Simulation summary

CuAl3P2Se2 [P-4m2], +2% biaxial strain in the (001) plane, other dimensions held
functional: AM05
remark: doubtful
mean electronic relative permittivity: 8.209
long-wavelength refractive index (mean over directions): 2.865

RbAgAu2Se2 [C2/m]
functional: HLE16
mean electronic relative permittivity: 3.890
long-wavelength refractive index (mean over directions): 1.972

chalcopyrite ZnGeP2 [I-42d], +0.5% biaxial strain in the (110) plane
functional: PBEsol
remark: doubtful
mean electronic relative permittivity: 12.36
long-wavelength refractive index (mean over directions): 3.516
measured: unstrained ZnGeP2 (I-42d): refractive index 3.14 (at 2300 nm); unstrained ZnGeP2 (chalcopyrite, I-42d): electronic permittivity 10.07

F1 H2 K1 Na2 [Amm2]
functional: r2SCAN
mean electronic relative permittivity: 2.455
long-wavelength refractive index (mean over directions): 1.567

beta-germanium(IV) nitride [P63/m], +2.4% shear strain between [1-100] and [11-20]
functional: EV93
mean electronic relative permittivity: 4.795
long-wavelength refractive index (mean over directions): 2.190
measured: unstrained Ge3N4 (Fd-3m): refractive index 2.4 (Brillouin scattering combined with laser ultrasonics)

C1 In1 La1 N2 O2 [P3m1], on the lattice of LaYCN2O2
functional: LDA
mean electronic relative permittivity: 4.959
long-wavelength refractive index (mean over directions): 2.227
birefringence (extraordinary less ordinary index): 0.372

Ge2 Hf1 O8 Ti1 [I-4], at 4 GPa
functional: r²SCAN+D3(BJ)-ATM
mean electronic relative permittivity: 5.138
long-wavelength refractive index (mean over directions): 2.267
birefringence (extraordinary less ordinary index): -0.085

Al1 In1 P1 Sb1 [Pmc21]
functional: PBEsol
remark: doubtful
mean electronic relative permittivity: 12.02
long-wavelength refractive index (mean over directions): 3.468